First-principles data

Crystal	Space group	System	expt.	Theory	Remark	Result
Tl₃AsSe₂S	Cm, monoclinic	-	-	PBE	-	m_h* (harmonic average over directions) 0.457 mₑ
Sn₆O	P3̄1m, trigonal	-	-	CHGNet 0.3.0 (machine-learned potential)	without LO-TO splitting	maximum zone-center phonon frequency (no LO-TO splitting) 123 cm^-1
AgTlGe₂O₆	R3̄, rhombohedral	-	-	PBEsol	-	volumetric mass density 6.535 g/cm^3; average nearest-neighbour interatomic distance 2.019 angstrom; cell length a 5.240 angstrom; unit-cell parameter c 17.74 angstrom; average distance from the Tl site to its 6 nearest neighbors 2.244 angstrom
Ga₃SbN₄	P4̄3m, cubic	-	-	LDA	-	DOS within ~0.2 eV of E_F 0.262 states/eV per atom
BaPd₂PAs	P4/mmm, tetragonal	(001) biaxial strain, ε = +3%	-	PBEsol	doubtful	unit-cell parameter c 11.10 angstrom
Gd₈CoAl₃	P6₃mc, hexagonal	-	-	PBE+U	-	cell length a 10.38 angstrom; unit-cell parameter c 6.883 angstrom
GeSiO₄	Cmmm, orthorhombic	-	-	revPBE+D3(BJ)	-	volume per atom 9 Å^3/atom
Ge₂SiC	P4̄m2, tetragonal	(100) biaxial strain, ε = +2%	-	LAK	-	DOS within ~0.2 eV of E_F 0.027 states/eV per atom; strain energy per atom 10.67 meV/atom; half-trace of the in-plane stress tensor (compression negative) 4.711 GPa
CoAg2NiAl4	I4mm	-	-	WC	-	DOS within ~0.2 eV of E_F 0.326 states/eV per atom
GaAlP₂	P4̄m2, tetragonal	ε_[100] = -1.5%, uniaxial	-	WC	-	strain energy per atom 1.830 meV/atom; stress along the uniaxial loading direction (positive for tension) -1.983 GPa
NaGe₅	P4̄2₁m, tetragonal	ε_[110] = -1%, uniaxial	-	PBEsol	-	DOS within ~0.4 eV of E_F 0.198 states/eV per atom; stress along the uniaxial loading direction (positive for tension) -1.358 GPa
As	Pm3̄m, cubic	-	As (gray, R-3m): density 5.78 g/cm³ (298 K)	PBE+D3(BJ)	-	cell length a 2.692 angstrom; volumetric mass density 6.374 g/cm^3; average nearest-neighbour interatomic distance 2.692 angstrom; minimum nearest-neighbour distance for As 2.692 angstrom
fcc Co	-	-	saturation moment per atom 1.7 μB (close-packed cubic)	WC	-	total magnetic moment per atom 1.6 μ_B/atom
NiAl₄	I4/mmm, tetragonal	-	-	PBEsol	-	product of resistivity and electron mean free path along the c direction 11.27 10⁻¹⁶ Ω m²
RuCo	C2/m, monoclinic	-	-	PBE	-	ΔE_f 0.1 eV atom⁻¹
Ag₂S	Cmcm, orthorhombic	(100) biaxial strain, ε = -1.2%	unstrained Ag2S (acanthite, P21/c): density 7.2 g/cm³ (printed as specific gravity)	PBEsol	-	cell length a 4.694 angstrom; lattice constant b 6.855 angstrom; unit-cell parameter c 7.111 angstrom; volumetric mass density 7.194 g/cm^3; average nearest-neighbour interatomic distance 2.422 angstrom; minimum first-shell distance around Ag 2.394 angstrom
GaAl₇P₈	R3m, rhombohedral	-	-	GFN1-xTB (tight binding)	-	volume per atom 22 Å^3/atom
YScF₆	P3̄m1, trigonal	-	-	mBJ	doubtful	m_h* (harmonic average over directions) 3.140 mₑ
Ba₂YInSe₅	Cmc2₁, orthorhombic	(001) biaxial strain, ε = -0.5%	unstrained Ba2YInSe5 (Cmc21): volume 29.37 Å³/atom (153 K, diffraction)	PET-MAD-S 1.6 (machine-learned potential)	-	volume per atom 30 Å^3/atom
Fe₃Ni₂	Fmmm, orthorhombic	+1% biaxial (001) strain at constant perpendicular cell length	unstrained Fe0.6Ni0.4 (alloy, Fm-3m): ordered moment 2.44 μB (polycrystal, for Fe, 298 K, disordered, neutron scattering)	LDA (VWN)	-	DOS within ~0.2 eV of E_F 1.137 states/eV per atom; spin polarisation near the Fermi level -9.40 %; max. atomic spin moment m_s 2.366 μ_B
MgSO₄	I4̄, tetragonal	-	MgSO4 (orthorhombic, Cmcm): refractive index 1.56 (at 589 nm, single value)	PBEsol	-	lowest optical phonon frequency at Γ (imaginary shown as negative) 81.24 cm^-1; mean high-frequency relative permittivity 1.971; n_avg (long-wavelength limit, mean over directions) 1.404; birefringence (n_e − n_o) 0.003
B2 RuTa	Pm-3m	-	-	MACE-MPA-0 (machine-learned potential)	doubtful: the cell is unstable against strain in DFT	elastic stiffness coefficient c11 131.6 GPa; elastic stiffness coefficient c12 232.3 GPa; elastic stiffness coefficient c44 42.65 GPa
δ′-Ti₂N	I4₁/amd, tetragonal	(001) biaxial strain, ε = -3%	-	PET-OMat-S (machine-learned potential)	-	strain energy per atom 36.61 meV/atom; half-trace of the in-plane stress tensor (compression negative) -16.38 GPa
La2TiBiO6	P4/mmm	-	-	PBEsol	-	volume per atom 15 Å^3/atom
Sn₃SeO₆	P1̄, triclinic	-	-	rev-vdW-DF2	-	cell length a 5.616 angstrom; lattice constant b 7.234 angstrom; unit-cell parameter c 8.266 angstrom; volumetric mass density 5.368 g/cm^3; average nearest-neighbour interatomic distance 1.938 angstrom; minimum first-shell distance around Sn 2.166 angstrom
LiMg₁₄SbO₁₆	P4/mmm, tetragonal	(110) biaxial strain, ε = -0.75%	-	PBEsol	-	cell length a 8.537 angstrom; unit-cell parameter c 4.250 angstrom; volumetric mass density 3.887 g/cm^3; average nearest-neighbour interatomic distance 2.054 angstrom; minimum first-shell distance around Sb 2.125 angstrom; d_max from Sb to its first coordination shell 2.237 angstrom
Ti₃NbC₄	P4̄3m, cubic	-	-	PBE	-	DOS within ~0.2 eV of E_F 0.401 states/eV per atom
Mo2SSe3	P3m1	-	-	PBE+D3(BJ)	-	volumetric mass density 6.685 g/cm^3; average nearest-neighbour interatomic distance 2.486 angstrom
Cd₃ZnS₃Se	P3m1, trigonal	-	-	HSE06	-	calculated band gap E_g 1.8 eV
Hg₂STe	R3m, rhombohedral	-	-	LAK	-	calculated band gap E_g 0.0 eV
TiW₆	Fmmm, orthorhombic	-	-	GFN1-xTB (tight binding)	-	volume per atom 17 Å^3/atom
Be	P63/mmc	at 16 GPa	Be (P63/mmc) at ambient pressure: volume 8.11 Å³/atom (diffraction)	r2SCAN+rVV10	-	volume per atom 7 Å^3/atom